Task: estimate the PBEsol result for the (10-10) facet of CrTaGe (P-62m) (t_film = 17.4 Å).
Answer: net magnetization 0.2 μ_B/atom

Q: What does HSE06 give for NiMnCuGeO6 (R3) (remark: not the ground state)?
A: The net magnetization is 0.6 μ_B/atom.

Task: estimate the HSE06 result for the (10-10) surface of La3MnGa3Ge2 (P-62m) (18.7 Å film) (remark: not the ground state).
Answer: net magnetization 0.4 μ_B/atom

Task: estimate the r²SCAN+rVV10 result for the (010) facet of CrAgSrTe3 (P21/m) (t_film = 6.3 Å).
Answer: net magnetization 0.5 μ_B/atom

Task: estimate the HSE06 result for PtFe2Mn (I4/mmm) (remark: not the ground state).
Answer: net magnetization 2.6 μ_B/atom

Task: estimate the PBEsol result for Ga2Rh3Mn (P2/m).
Answer: net magnetization 0.7 μ_B/atom

Q: What does PBEsol give for the (101) surface of CeRuAsO (P4/nmm) (10.8 Å film)?
A: The net magnetization is 0.1 μ_B/atom.

Q: What does PBEsol+SOC give for D019 GaFe3?
A: The net magnetization is 1.6 μ_B/atom.

Task: estimate the LDA result for Cu4Pd4Mn (I4/mmm).
Answer: net magnetization 0.5 μ_B/atom

Measurements on Al4RhEuSi2 (P4/mmm) find a saturation moment per atom of 0.875 μB (tetragonal ordered KCu4S3-type, single crystal, 1.8 K, isothermal magnetization).
Q: What does PBEsol give for Al4RhEuSi2 (P4/mmm)?
A: The net magnetization is 0.9 μ_B/atom.

Task: estimate the r2SCAN result for the (10-10) facet of Al2Ir3Mn (P-3m1) (t_film = 7.3 Å).
Answer: net magnetization 0.7 μ_B/atom

Q: What does r2SCAN give for Co2CrMnGe2 (C2/m)?
A: The net magnetization is 1.3 μ_B/atom.

When Mn2CoSb (F-43m) is measured, the saturation moment per atom is 0.98 μB (polycrystal, 5 K, SQUID).
Q: What does PBEsol+SOC give for Mn2CoSb (F-43m)?
A: The net magnetization is 1.0 μ_B/atom.

Task: estimate the r2SCAN result for a thin (110)-oriented layer of Al3PtCo2 (about 8 Å thick, orientation given in the ordered crystal's axes, with ruthenium in place of the outermost aluminum).
Answer: net magnetization 0.9 μ_B/atom

Q: What does r2SCAN give for Ni3PtCo2V2 (I4mm)?
A: The net magnetization is 0.7 μ_B/atom.

Q: What does r2SCAN give for ZnMn2V (P4/mmm) (remark: doubtful)?
A: The net magnetization is 1.1 μ_B/atom.

Q: What does r2SCAN give for the (101) facet of MnCaSb2 (P4/nmm) (t_film = 4.0 Å) (remark: not the ground state)?
A: The net magnetization is 1.0 μ_B/atom.

Q: What does PBEsol give for the (100) facet of CuUSb2 (P4/nmm) (t_film = 4.3 Å)?
A: The net magnetization is 0.5 μ_B/atom.

Task: estimate the SOGGA result for Sc2Co3In (P63/mmc) (remark: doubtful).
Answer: net magnetization 0.3 μ_B/atom

In experiments on AlNi3 (Pm-3m), the saturation moment per atom is 0.0575 μB (L12).
Q: What does r2SCAN give for L12 AlNi3?
A: The net magnetization is 0.2 μ_B/atom.

Task: estimate the rMS-RPBEl result for GaFe2B2 (Cmmm).
Answer: net magnetization 0.6 μ_B/atom

Q: What does r2SCAN give for the (10-10) facet of Co3Zr2Hf (P-3m1) (t_film = 11.5 Å) (remark: doubtful)?
A: The net magnetization is 0.4 μ_B/atom.

Q: What does HSE06 give for the (10-10) surface of Mn2ZnC (P63/mmc) (4.9 Å film)?
A: The net magnetization is 1.8 μ_B/atom.

Task: estimate the HSE06 result for IrBaO4 (C2/c).
Answer: net magnetization 0.2 μ_B/atom